CoF2 (P42/mnm) by vdW-DF2 → polycrystalline shear modulus G 33.2 GPa, Young's modulus of a randomly oriented polycrystal 89.8 GPa, ν (polycrystalline) 0.351, C11 117 GPa, C12 92.2 GPa, C13 78.9 GPa; vs observed: shear modulus 39.2 GPa (single crystal, Voigt-Reuss-Hill average of measured single-crystal constants), Poisson's ratio 0.347 (rutile, 298 K, Hill average from single-crystal elastic constants, ultrasonic pulse)